Relaxed structures from a DFT study of Ba on Ta's site in SrBi2Ta2O9 (Cmc21)

They can include metastable forms and reference structures, such as a clean host or a free molecule. Learned potentials proposed many of the starting structures, and made any amorphous part.

A periodic cell (BaBi36O162Sr18Ta35, atomic moments summing to 0.9 μB), relaxed in r2SCAN with forces of up to 0.11 eV/Å left:
252
Lattice="12.5713 8.3291 0 12.5713 -8.3291 0 0 0 -16.6749" pbc="T T T"
Bi 5.201 1.573 -16.663
Bi 17.664 4.28 -16.413
Bi 7.559 -1.189 -16.279
Bi 17.614 -1.145 -16.338
Bi 7.614 4.387 -16.347
Bi 20.199 1.58 -16.24
O 10.424 -2.654 -15.573
O 22.834 0.098 -15.572
O 14.721 -2.647 -15.548
O 3.29 -0.301 -15.517
O 10.461 2.875 -15.544
O 14.711 2.873 -15.531
O 10.794 -5.462 -15.377
O 14.397 -5.426 -15.436
O 1.967 0.044 -15.423
O 10.88 0.073 -15.398
O 14.268 0.078 -15.39
O 10.89 5.633 -15.388
O 14.305 5.632 -15.399
O 6.269 -2.661 -15.169
O 6.227 0.167 -15.185
O 6.217 2.919 -15.211
O 18.918 -2.651 -15.093
O 18.905 0.091 -15.106
O 18.859 2.86 -15.1
O 12.35 -7.254 -14.155
O 8.613 -0.997 -14.185
O 12.549 -1.65 -14.104
O 16.532 -1.026 -14.093
O 21.12 1.804 -14.124
O 12.587 3.924 -14.106
O 8.634 4.559 -14.136
Sr 12.613 -4.228 -14.016
Ta 10.474 -1.391 -14.025
Ta 14.677 -1.378 -14.017
Sr 12.561 1.394 -13.984
Ta 23.063 1.372 -13.983
Ta 10.482 4.192 -14.016
Ta 14.673 4.162 -13.996
O 16.525 4.566 -14.043
Sr 12.637 6.979 -13.942
Bi 17.78 -4.028 -13.658
Ba 3.173 1.651 -13.697
Bi 7.485 1.236 -13.553
Bi 7.632 -4.432 -13.512
Bi 5.041 -1.725 -13.523
Bi 20.236 -1.463 -13.481
Bi 17.639 1.215 -13.533
O 10.401 -2.873 -12.77
O 10.47 2.698 -12.76
O 14.694 2.671 -12.758
O 14.661 -2.806 -12.713
O 22.887 -0.122 -12.74
O 10.84 -5.621 -12.592
O 2.037 -0.2 -12.635
O 10.843 -0.064 -12.626
O 14.252 -0.043 -12.631
O 14.255 5.438 -12.577
O 10.873 5.489 -12.614
O 14.061 -5.47 -12.501
O 6.103 2.622 -12.525
O 18.928 -2.823 -12.357
O 6.256 -0.122 -12.37
O 6.334 -2.914 -12.313
O 18.911 -0.085 -12.322
O 18.864 2.66 -12.316
O 16.476 -4.594 -11.376
O 8.59 1.036 -11.367
Sr 12.622 -6.975 -11.261
O 8.608 -4.593 -11.328
O 3.974 -1.843 -11.303
O 21.188 -1.825 -11.305
O 16.521 0.988 -11.321
O 12.557 1.622 -11.303
O 12.512 7.162 -11.26
Ta 10.485 -4.163 -11.222
Ta 14.655 -4.191 -11.243
O 12.478 -3.831 -11.195
Sr 12.565 -1.372 -11.213
Ta 10.445 1.377 -11.248
Ta 14.669 1.366 -11.237
Sr 12.554 4.14 -11.197
Ta 10.5 6.932 -11.209
Ta 14.706 6.909 -11.228
Bi 7.528 -1.209 -10.77
Bi 17.602 -1.171 -10.72
Bi 5.052 1.604 -10.653
Bi 20.164 1.585 -10.735
Bi 17.622 4.309 -10.745
Bi 7.641 4.403 -10.667
O 10.328 -2.67 -9.966
O 22.993 0.089 -9.964
O 14.676 2.849 -9.967
O 10.427 2.864 -9.982
O 14.648 -2.669 -9.943
O 2.127 0.013 -9.875
O 10.856 -5.493 -9.823
O 14.265 -5.491 -9.799
O 10.829 0.064 -9.847
O 14.258 0.062 -9.841
O 10.854 5.596 -9.823
O 14.197 5.558 -9.816
O 6.307 -2.684 -9.562
O 18.868 -2.655 -9.554
O 6.326 2.894 -9.554
O 6.281 0.093 -9.547
O 18.877 0.111 -9.535
O 18.873 2.867 -9.534
O 16.515 -0.986 -8.566
O 3.953 1.777 -8.555
O 8.612 4.558 -8.589
O 12.575 -7.193 -8.525
Ta 10.484 -6.92 -8.454
O 12.537 -1.62 -8.534
Ta 10.45 -1.38 -8.457
Ta 14.667 -1.389 -8.477
O 8.596 -0.976 -8.506
O 21.198 1.781 -8.513
O 12.532 3.888 -8.497
Ta 14.675 4.187 -8.469
O 16.523 4.536 -8.547
Ta 14.661 -6.923 -8.448
Sr 12.574 -4.147 -8.437
Sr 12.553 1.378 -8.444
Ta 10.486 4.163 -8.444
Sr 12.578 6.951 -8.428
Bi 7.58 -4.345 -7.98
Bi 5.034 -1.57 -7.99
Bi 20.125 -1.521 -7.957
Bi 7.587 1.191 -7.955
Bi 17.607 1.234 -7.972
Bi 17.614 -4.316 -7.94
O 10.453 -2.87 -7.194
O 14.678 -2.842 -7.176
O 23.033 -0.092 -7.198
O 10.404 2.679 -7.196
O 14.665 2.694 -7.189
O 10.861 -0.057 -7.059
O 14.239 -0.053 -7.072
O 2.111 -0.032 -7.107
O 10.85 5.488 -7.056
O 14.27 5.501 -7.063
O 10.894 -5.619 -7.046
O 14.266 -5.599 -7.049
O 6.308 -2.872 -6.8
O 18.863 -2.855 -6.774
O 6.273 -0.101 -6.786
O 18.872 -0.077 -6.774
O 6.31 2.684 -6.783
O 18.857 2.698 -6.771
O 8.632 -4.564 -5.774
O 16.533 -4.524 -5.793
O 3.951 -1.79 -5.78
O 21.189 -1.741 -5.768
O 8.609 0.988 -5.783
O 16.515 0.994 -5.792
Ta 10.481 -4.183 -5.671
Ta 14.675 -4.172 -5.675
O 12.579 -3.919 -5.732
Sr 12.558 -1.4 -5.661
Ta 14.661 1.35 -5.716
Ta 10.467 1.372 -5.673
O 12.551 1.641 -5.749
Sr 12.561 4.155 -5.671
Ta 10.475 6.941 -5.677
Ta 14.68 6.926 -5.667
O 12.571 7.181 -5.749
Sr 12.59 -6.953 -5.642
Bi 7.564 -1.244 -5.25
Bi 17.606 -1.204 -5.188
Bi 5.066 1.563 -5.215
Bi 20.141 1.559 -5.194
Bi 17.631 4.301 -5.248
Bi 7.582 4.351 -5.198
O 10.44 -2.683 -4.428
O 14.689 -2.694 -4.407
O 23.056 0.093 -4.418
O 14.701 2.843 -4.422
O 10.425 2.861 -4.421
O 10.889 -5.487 -4.267
O 14.303 -5.514 -4.282
O 2.126 0.021 -4.316
O 10.853 0.063 -4.279
O 14.256 0.062 -4.3
O 10.87 5.609 -4.288
O 14.239 5.595 -4.29
O 6.333 -2.727 -4.057
O 6.326 0.098 -4.057
O 18.872 -2.677 -4.002
O 18.88 0.097 -4.002
O 18.846 2.843 -4.001
O 6.335 2.871 -4.038
O 12.59 -7.187 -2.954
O 12.554 -1.61 -2.996
O 8.617 -0.997 -2.996
O 16.528 -1.013 -3.01
O 3.972 1.78 -2.959
O 21.212 1.764 -3.012
O 12.572 3.878 -3.01
Ta 14.652 4.132 -2.958
O 8.627 4.557 -3
O 16.496 4.585 -3.033
Ta 10.495 -6.926 -2.881
Ta 14.695 -6.912 -2.876
Sr 12.589 -4.145 -2.858
Ta 10.48 -1.389 -2.896
Ta 14.674 -1.364 -2.903
Sr 12.556 1.375 -2.877
Ta 10.478 4.18 -2.894
Sr 12.534 6.968 -2.907
Bi 17.639 -4.257 -2.492
Bi 5.019 -1.661 -2.504
Bi 7.629 1.161 -2.54
Bi 7.597 -4.358 -2.426
Bi 20.163 -1.549 -2.409
Bi 17.638 1.225 -2.431
O 10.462 -2.882 -1.664
O 23.009 -0.117 -1.668
O 14.623 -2.811 -1.645
O 10.466 2.685 -1.642
O 14.711 2.728 -1.616
O 10.887 -5.633 -1.48
O 14.269 -5.575 -1.52
O 10.869 -0.069 -1.497
O 2.162 -0.016 -1.496
O 14.273 -0.026 -1.521
O 10.897 5.477 -1.507
O 14.14 5.499 -1.549
O 6.341 -2.881 -1.275
O 6.261 -0.017 -1.266
O 6.397 2.724 -1.341
O 18.873 -2.858 -1.229
O 18.886 -0.095 -1.232
O 18.857 2.704 -1.228
O 3.907 -2.101 -0.549
O 16.573 -4.483 -0.353
O 8.62 -4.539 -0.254
O 21.213 -1.847 -0.26
O 12.563 -3.929 -0.164
O 8.622 1.011 -0.234
O 16.527 0.974 -0.2
O 12.584 1.634 -0.196
Ta 14.686 6.794 -0.234
O 12.551 7.219 -0.177
Ta 10.483 -4.176 -0.107
Ta 14.724 -4.177 -0.113
Sr 12.591 -1.407 -0.092
Ta 10.466 1.372 -0.117
Ta 14.673 1.378 -0.114
Sr 12.545 4.132 -0.081
Ta 10.499 6.957 -0.106
Sr 12.627 -6.884 -0.002

A periodic cell (BaBi16O72Sr8Ta15, charge -1), relaxed in r2SCAN with forces of up to 0.37 eV/Å left:
112
Lattice="0 0 -11.1166 0 11.1055 -5.5583 12.5713 -2.7764 0" pbc="T T T"
O 10.268 8.493 -15.627
O 1.666 8.362 -15.454
O 6.348 8.425 -15.128
O 8.622 4.627 -14.161
O 12.522 3.961 -14.085
Ta 2.11 6.977 -14.073
O 3.973 7.288 -14.146
Ta 10.503 4.196 -14.014
Sr 0.078 9.794 -14.029
Bi 5.117 4.086 -13.609
Bi 7.662 6.739 -13.465
Bi 5.094 9.425 -13.54
O 10.359 2.649 -12.871
O 2.045 5.548 -12.78
O 10.247 8.177 -12.805
O 1.757 8.362 -12.662
O 1.668 2.757 -12.646
O 10.832 5.475 -12.599
O 6.394 2.696 -12.447
O 6.36 5.406 -12.343
O 6.331 8.187 -12.298
O 8.604 1.018 -11.408
O 12.486 1.731 -11.398
O 3.95 3.802 -11.399
Ta 2.123 4.205 -11.278
O 8.612 6.467 -11.284
O 12.497 7.173 -11.315
Ta 10.491 1.413 -11.234
Sr 0.013 6.985 -11.222
Ta 10.492 6.955 -11.224
Ta 2.173 9.677 -11.191
Sr 0.079 1.424 -11.079
Bi 5.205 1.51 -11.138
O 3.986 9.044 -11.047
Bi 7.635 -1.174 -10.679
Bi 7.637 4.328 -10.719
Bi 5.009 7.114 -10.714
O 10.384 2.951 -10.066
O 2.085 -0.022 -10.001
O 2.163 5.734 -10.034
O 10.411 8.479 -10.036
O 1.577 3.031 -9.931
O 10.79 0.139 -9.819
O 10.852 5.648 -9.806
O 1.624 8.4 -9.83
O 6.209 0.136 -9.626
O 6.188 2.858 -9.636
O 6.357 5.605 -9.464
O 6.367 8.384 -9.549
O 12.31 -1.661 -8.557
O 8.518 -0.926 -8.616
O 12.553 3.866 -8.565
Ba 3.078 1.698 -8.545
Ta 10.486 4.179 -8.453
O 8.619 4.54 -8.53
Ta 2.08 6.96 -8.462
O 3.957 7.318 -8.533
Ta 10.446 -1.39 -8.423
Sr 12.558 1.331 -8.392
Sr -0.001 9.763 -8.432
Bi 7.526 1.215 -8.007
Bi 5.217 4.261 -8.033
Bi 7.692 6.847 -7.954
Bi 5.072 9.499 -8.036
O 10.42 2.628 -7.277
O 10.386 8.175 -7.298
O 2.101 5.535 -7.163
O 1.787 0.02 -7.055
O 1.633 8.298 -7.114
O 10.77 -0.092 -7.005
O 1.582 2.872 -6.985
O 10.873 5.454 -7.049
O 6.188 2.665 -6.907
O 3.252 -0.073 -6.77
O 6.25 -0.108 -6.815
O 6.354 5.531 -6.77
O 6.36 8.253 -6.803
O 8.562 1.036 -5.775
O 3.963 3.822 -5.753
O 8.628 6.517 -5.812
O 12.507 7.236 -5.771
O 3.98 9.311 -5.819
Sr 0.041 1.418 -5.696
Ta 10.444 1.414 -5.671
O 12.477 1.687 -5.678
Ta 2.116 4.136 -5.703
Sr 0 6.945 -5.663
Ta 10.501 6.979 -5.672
Ta 2.141 9.725 -5.699
Bi 7.577 -1.189 -5.226
Bi 5.078 1.627 -5.152
Bi 5.094 7.139 -5.228
Bi 7.681 4.397 -5.147
O 10.351 2.971 -4.498
O 2.044 5.661 -4.395
O 2.061 0.038 -4.338
O 1.705 2.841 -4.266
O 10.871 5.684 -4.27
O 10.806 0.123 -4.245
O 6.299 0.08 -4.02
O 6.368 2.917 -4.011
O 6.323 5.666 -3.996
O 12.534 -1.607 -2.994
O 8.611 -0.985 -2.992
O 3.959 1.77 -2.968
Ta 10.498 -1.358 -2.887
Ta 2.103 1.428 -2.897
Sr 0 4.194 -2.892
Bi 7.718 1.169 -2.489
O 2.096 -0.051 -1.627
O 10.863 -0.102 -1.465
O 6.297 -0.018 -1.284

A periodic cell (BaBi16O72Sr8Ta15, charge -1), relaxed in r2SCAN with forces of up to 0.14 eV/Å left:
112
Lattice="0 0 -11.1166 0 11.1055 -5.5583 12.5713 -2.7764 0" pbc="T T T"
O 10.31 8.464 -15.587
O 1.69 8.411 -15.365
O 6.294 8.422 -15.073
O 12.499 3.91 -14.111
O 8.609 4.606 -14.088
Ta 10.49 4.173 -13.981
Ta 2.071 6.932 -14.002
O 3.94 7.3 -14.04
Sr 0.078 9.769 -13.942
Bi 5.028 4.003 -13.476
Bi 7.583 6.759 -13.516
Bi 4.965 9.386 -13.457
O 2.022 5.377 -12.876
O 10.386 2.635 -12.812
O 10.252 8.158 -12.771
O 1.631 2.627 -12.576
O 10.851 5.459 -12.573
O 1.64 8.116 -12.528
O 6.282 2.588 -12.293
O 6.309 5.425 -12.317
O 6.287 8.172 -12.3
O 3.914 3.806 -11.51
O 8.628 0.928 -11.407
Bi 4.962 1.196 -11.289
O 12.503 1.659 -11.343
O 8.606 6.476 -11.255
O 12.511 7.194 -11.292
O 3.959 9.197 -11.257
Ta 10.481 1.368 -11.201
Sr 12.539 4.142 -11.157
Ta 2.09 4.152 -11.247
Ta 10.485 6.931 -11.199
Ta 2.112 9.68 -11.221
Sr 0.077 1.394 -11.005
Bi 7.623 -1.201 -10.661
Bi 7.654 4.45 -10.728
Bi 5.02 7.069 -10.711
O 2.124 0.083 -10.178
O 2.149 5.725 -10.078
O 10.356 2.899 -10.027
O 10.397 8.441 -10.006
O 1.669 2.991 -9.852
O 10.8 0.097 -9.788
O 10.864 5.611 -9.802
O 1.603 8.376 -9.778
O 6.234 0.157 -9.736
O 6.322 8.409 -9.558
O 5.151 2.503 -9.465
O 6.325 5.677 -9.497
O 6.517 2.977 -9.286
O 8.518 -0.958 -8.585
O 8.627 4.6 -8.554
O 12.33 -1.681 -8.483
O 12.522 3.814 -8.54
Ta 2.062 6.93 -8.469
O 3.942 7.291 -8.529
Ta 10.446 -1.412 -8.39
Sr 0.01 4.056 -8.355
Ta 10.477 4.147 -8.421
Sr 12.55 6.933 -8.393
Ba 2.993 1.506 -8.344
Bi 5.012 9.435 -8.032
Bi 7.51 1.169 -7.938
Bi 7.668 6.829 -7.928
Bi 5.124 4.263 -7.789
O 10.393 8.162 -7.264
O 2.13 -0.45 -7.238
O 10.36 2.614 -7.237
O 2.097 5.429 -7.235
O 1.629 8.198 -7.059
O 10.761 -0.102 -6.982
O 10.867 5.431 -7.028
O 1.544 2.803 -6.877
O 6.174 -0.104 -6.792
O 6.298 8.204 -6.79
O 6.213 2.669 -6.726
O 6.383 5.541 -6.686
O 3.957 3.866 -5.759
O 8.636 6.515 -5.783
O 12.522 7.193 -5.758
O 3.969 9.314 -5.826
O 8.557 0.987 -5.725
Sr 0.009 1.387 -5.659
O 12.465 1.696 -5.657
Ta 2.079 4.144 -5.661
Ta 2.106 9.685 -5.686
Ta 10.431 1.394 -5.636
Sr 12.561 4.166 -5.61
Ta 10.494 6.954 -5.639
Bi 7.568 -1.199 -5.203
Bi 5.065 7.133 -5.179
Bi 5.087 1.584 -5.09
Bi 7.655 4.352 -5.076
O 2.138 0.13 -4.487
O 10.303 2.934 -4.451
O 2.04 5.724 -4.46
O 10.831 0.088 -4.234
O 1.735 2.886 -4.189
O 10.855 5.653 -4.242
O 6.304 0.089 -4.018
O 6.322 5.679 -3.975
O 6.358 2.863 -3.929
O 12.543 -1.665 -3.033
O 8.621 -0.991 -3.019
Ta 10.494 -1.385 -2.866
Ta 2.078 1.379 -2.88
O 3.95 1.731 -2.868
Sr 12.558 1.377 -2.846
Bi 7.668 1.181 -2.448
O 2.089 -0.203 -1.762
O 10.889 -0.135 -1.453
O 6.318 -0.142 -1.336

A periodic cell (BaBi16O72Sr8Ta15, charge +1), relaxed in r2SCAN with forces of up to 0.56 eV/Å left:
112
Lattice="0 0 -11.1166 0 11.1055 -5.5583 12.5713 -2.7764 0" pbc="T T T"
O 10.237 8.487 -15.597
O 1.628 8.392 -15.422
O 6.324 8.487 -15.031
O 12.542 3.92 -14.11
O 8.613 4.596 -14.084
Ta 10.505 4.193 -13.985
Ta 2.021 7.003 -14.02
O 3.943 7.583 -14.023
Sr 0.072 9.847 -14
Bi 5.081 4.184 -13.652
Bi 7.743 6.66 -13.422
Bi 5.177 9.248 -13.328
O 10.411 2.653 -12.822
O 2.079 5.508 -12.811
O 10.241 8.176 -12.774
O 1.654 2.709 -12.601
O 10.87 5.489 -12.591
O 1.598 8.263 -12.591
O 6.343 2.753 -12.48
O 6.324 5.427 -12.303
O 6.436 8.105 -12.171
O 3.956 3.813 -11.488
O 3.966 9.346 -11.546
O 8.595 0.973 -11.36
O 12.529 1.687 -11.325
O 8.613 6.418 -11.278
Ta 2.049 9.743 -11.26
Ta 10.48 1.394 -11.197
Bi 5.008 1.76 -11.211
Ta 2.093 4.196 -11.242
Sr 12.551 4.181 -11.155
Ta 10.469 6.945 -11.187
O 12.493 7.187 -11.202
Sr 0.095 1.431 -11.019
Bi 7.65 -1.187 -10.724
Bi 7.579 4.288 -10.687
Bi 5.032 7.043 -10.582
O 2.036 0.01 -10.053
O 10.355 2.933 -10.043
O 2.179 5.724 -10.028
O 10.34 8.467 -10.007
O 1.722 2.993 -9.873
O 10.789 0.136 -9.794
O 10.823 5.631 -9.785
O 1.68 8.399 -9.819
O 6.077 2.899 -9.664
O 6.126 0.179 -9.587
O 6.292 5.623 -9.464
O 6.304 8.425 -9.489
O 4.801 -0.325 -9.277
O 8.501 -0.872 -8.645
O 12.527 3.855 -8.559
O 12.286 -1.615 -8.528
O 8.577 4.547 -8.509
Ta 2.062 6.972 -8.451
O 3.956 7.314 -8.498
Ta 10.418 -1.383 -8.393
Sr 0.017 4.083 -8.382
Ta 10.457 4.165 -8.427
Sr 12.55 6.955 -8.417
Ba 3.038 1.519 -8.333
Bi 5.156 4.208 -7.951
Bi 7.693 6.807 -7.885
Bi 5.027 9.544 -7.92
Bi 7.62 1.215 -7.817
O 10.381 2.617 -7.252
O 10.366 8.168 -7.273
O 2.081 5.519 -7.16
O 1.864 -0.153 -7.086
O 1.581 8.272 -7.098
O 10.736 -0.087 -6.973
O 10.838 5.444 -7.029
O 6.167 2.624 -6.856
O 1.552 2.88 -6.908
O 6.258 -0.216 -6.824
O 6.322 5.512 -6.738
O 6.347 8.255 -6.713
O 3.92 9.218 -5.88
O 8.53 1.045 -5.779
O 8.606 6.515 -5.795
O 12.482 7.23 -5.769
Sr 0.043 1.407 -5.711
O 3.966 3.81 -5.733
Ta 2.124 4.163 -5.664
Sr 12.557 4.18 -5.651
Ta 2.091 9.717 -5.691
Ta 10.468 1.421 -5.631
O 12.45 1.708 -5.623
Ta 10.494 6.977 -5.643
Bi 5.057 7.191 -5.192
Bi 7.612 -1.226 -5.059
Bi 5.022 1.625 -5.053
Bi 7.654 4.39 -5.13
O 10.311 2.968 -4.459
O 2.173 0.088 -4.393
O 2.137 5.728 -4.395
O 10.763 0.115 -4.22
O 1.705 2.881 -4.217
O 10.848 5.674 -4.244
O 6.298 0.122 -3.986
O 6.315 2.942 -4.011
O 6.339 5.695 -3.96
O 12.528 -1.632 -3.027
Ta 10.503 -1.372 -2.857
O 8.594 -0.987 -2.932
Ta 2.086 1.424 -2.884
O 3.958 1.796 -2.919
Sr 12.563 1.389 -2.848
Bi 7.661 1.177 -2.42
O 2.087 -0.097 -1.671
O 10.877 -0.111 -1.443
O 6.262 -0.009 -1.21

A periodic cell (BaBi16O72Sr8Ta15, charge +1), relaxed in r2SCAN with forces of up to 0.43 eV/Å left:
112
Lattice="0 0 -11.1166 0 11.1055 -5.5583 12.5713 -2.7764 0" pbc="T T T"
O 10.279 8.458 -15.556
O 1.727 8.463 -15.349
O 6.268 8.484 -15.087
O 12.543 3.912 -14.075
O 8.623 4.647 -14.083
O 3.958 7.36 -14.057
Ta 10.491 4.196 -13.973
Ta 2.102 6.921 -13.971
Sr 0.059 9.761 -13.926
Bi 5.081 4.11 -13.588
Bi 7.596 6.781 -13.461
Bi 4.962 9.457 -13.471
O 10.442 2.683 -12.764
O 2.2 5.363 -12.826
O 10.259 8.211 -12.725
O 1.663 2.622 -12.559
O 10.85 5.502 -12.574
O 1.657 8.124 -12.516
O 6.442 2.773 -12.439
O 6.284 5.484 -12.279
O 6.293 8.243 -12.277
O 8.608 1.015 -11.382
O 3.978 3.45 -11.351
O 0.019 4.425 -11.317
O 8.588 6.514 -11.252
O 12.513 7.211 -11.279
Ta 10.456 1.393 -11.194
Ta 2.101 4.067 -11.222
Sr 12.526 4.144 -11.174
Ta 10.478 6.953 -11.191
O 3.965 9.229 -11.242
Ta 2.107 9.698 -11.241
Sr 0.028 1.449 -11.036
Bi 5.373 1.666 -11.034
Bi 7.668 4.46 -10.679
Bi 5.002 7.148 -10.718
Bi 7.608 -1.164 -10.599
O 2.412 0.233 -10.292
O 3.837 0.316 -10.196
O 2.256 5.68 -10.06
O 10.393 2.894 -9.981
O 10.405 8.434 -9.944
O 10.794 0.104 -9.798
O 1.675 2.981 -9.787
O 10.843 5.618 -9.807
O 1.615 8.383 -9.789
O 6.275 0.263 -9.611
O 6.22 2.941 -9.575
O 6.314 8.422 -9.538
O 6.327 5.687 -9.444
O 8.517 -0.942 -8.585
O 12.542 3.83 -8.58
O 12.329 -1.687 -8.519
O 8.63 4.587 -8.518
Ta 2.058 6.894 -8.531
Sr 12.531 6.978 -8.451
O 3.913 7.377 -8.498
Ta 10.46 -1.39 -8.381
Sr 12.535 1.314 -8.365
Ta 10.488 4.181 -8.405
Ba 3.027 1.648 -8.124
Bi 4.968 9.487 -7.986
Bi 7.573 1.26 -7.88
Bi 5.184 4.296 -7.938
Bi 7.63 6.916 -7.935
O 2.159 -0.434 -7.273
O 10.401 2.673 -7.184
O 2.062 5.479 -7.201
O 10.464 8.196 -7.201
O 1.532 8.212 -7.074
O 10.759 -0.06 -6.982
O 10.926 5.49 -7.023
O 6.238 -0.078 -6.775
O 6.196 2.702 -6.845
O 1.408 2.862 -6.849
O 6.31 8.28 -6.773
O 6.357 5.561 -6.719
O 3.877 9.091 -5.932
O 3.899 3.754 -5.84
O 8.634 6.543 -5.751
Ta 2.039 9.554 -5.808
O 8.538 1.041 -5.743
Sr 12.534 -1.37 -5.614
Ta 10.437 1.417 -5.609
O 12.431 1.717 -5.56
Sr 12.542 4.141 -5.581
Ta 2.066 4.157 -5.648
Ta 10.476 6.967 -5.622
O 0.047 10.069 -5.632
Bi 7.53 -1.202 -5.242
Bi 5.033 7.166 -5.185
Bi 5.062 1.605 -5.071
Bi 7.663 4.401 -5.096
O 2.124 0.153 -4.501
O 10.276 2.944 -4.406
O 2.079 5.745 -4.443
O 10.764 0.09 -4.207
O 1.725 2.907 -4.171
O 10.894 5.65 -4.249
O 6.307 0.096 -3.989
O 6.331 2.926 -3.981
O 6.304 5.656 -3.925
O 12.552 -1.619 -3
O 3.961 1.769 -2.969
O 8.595 -1.003 -2.872
Ta 2.101 1.387 -2.895
Ta 10.474 -1.366 -2.837
Sr 12.568 1.376 -2.826
Bi 7.684 1.133 -2.484
O 2.126 -0.211 -1.773
O 10.887 -0.086 -1.437
O 6.166 0.09 -1.222

A periodic cell (BaBi16O72Sr8Ta15, charge +1), relaxed in HSE06 with forces of up to 0.14 eV/Å left:
112
Lattice="0 0 -11.1166 0 11.1055 -5.5583 12.5713 -2.7764 0" pbc="T T T"
O 10.279 8.426 -15.511
O 1.687 8.366 -15.403
O 6.233 8.593 -15.146
O 8.692 4.624 -14.088
O 3.955 7.39 -14.086
Ta 10.573 4.199 -13.958
O 0.011 6.709 -14.016
Ta 2.117 6.941 -13.972
Sr 0.151 9.797 -13.916
Bi 5.208 4.122 -13.578
Bi 5.008 9.391 -13.453
Bi 7.687 6.747 -13.428
O 10.503 2.713 -12.733
O 2.234 5.492 -12.724
O 10.163 8.243 -12.669
O 1.786 2.752 -12.595
O 10.884 5.533 -12.591
O 1.691 8.247 -12.553
O 6.293 2.611 -12.472
O 6.421 5.414 -12.314
O 6.307 8.166 -12.33
O 8.663 1.019 -11.415
Bi 5.023 1.269 -11.382
O 0.052 4.449 -11.313
O 12.474 7.209 -11.272
Ta 10.481 1.386 -11.19
O 4.074 3.915 -11.218
Ta 2.002 4.184 -11.176
Sr 12.546 4.182 -11.169
O 8.642 6.342 -11.222
Ta 10.547 6.956 -11.162
O 3.972 9.223 -11.203
Ta 2.149 9.673 -11.181
Sr 0.082 1.432 -11.041
Bi 5.052 7.112 -10.691
Bi 7.62 -1.072 -10.624
Bi 7.678 4.509 -10.649
O 4.777 3.232 -10.159
O 10.455 2.88 -9.978
O 3.23 -0.387 -9.936
O 1.764 2.93 -9.858
O 2.118 5.68 -9.942
O 10.433 8.409 -9.906
O 1.847 -0.016 -9.843
O 10.845 0.095 -9.825
O 6.28 0.452 -9.783
O 10.895 5.609 -9.796
O 1.551 8.361 -9.784
O 6.336 8.42 -9.608
O 6.339 5.638 -9.442
O 8.527 -0.826 -8.627
O 3.914 7.351 -8.589
O 12.281 -1.679 -8.469
O 12.557 3.836 -8.498
O 8.67 4.566 -8.549
Ta 10.439 -1.4 -8.362
Ta 10.526 4.167 -8.393
Ta 2.032 6.972 -8.448
Sr 12.552 6.993 -8.403
Sr 0.021 4.067 -8.35
Ba 3.213 1.607 -8.246
Bi 5.017 9.379 -8.035
Bi 7.519 1.233 -7.92
Bi 4.983 4.47 -7.825
Bi 7.718 6.803 -7.838
O 5.841 2.604 -7.441
O 10.438 2.68 -7.169
O 10.441 8.249 -7.177
O 2.102 5.588 -7.092
O 1.588 8.322 -7.079
O 2.065 -0.164 -6.953
O 10.78 -0.056 -6.992
O 10.897 5.483 -7.036
O 1.602 2.896 -6.927
O 6.318 -0.114 -6.825
O 6.313 8.158 -6.837
O 6.432 5.465 -6.692
O 3.933 8.998 -6.054
O 3.954 3.906 -5.769
O 8.681 6.502 -5.77
O 8.59 1.07 -5.748
Sr 0.114 1.398 -5.728
O 12.542 7.238 -5.729
Ta 2.128 9.634 -5.687
Ta 10.471 1.403 -5.62
O 12.504 1.688 -5.64
Ta 2.092 4.168 -5.648
Sr 0.015 6.928 -5.612
Ta 10.563 6.982 -5.607
Bi 7.554 -1.154 -5.225
Bi 5.075 7.218 -5.187
Bi 5.019 1.593 -4.983
Bi 7.766 4.466 -5.04
O 10.41 2.905 -4.374
O 10.929 5.641 -4.251
O 2.04 5.656 -4.316
O 2.079 -0.026 -4.239
O 10.867 0.069 -4.245
O 1.752 2.826 -4.233
O 6.346 0.16 -4.051
O 6.305 2.97 -4.088
O 6.426 5.697 -3.892
O 8.666 -0.942 -2.955
O 3.971 1.687 -3.044
O 0.032 1.173 -2.932
Ta 2.072 1.393 -2.858
Sr 0.037 4.174 -2.88
Ta 10.511 -1.346 -2.847
Bi 7.703 1.148 -2.471
O 2.164 -0.006 -1.477
O 10.943 -0.047 -1.467
O 6.348 -0.106 -1.347
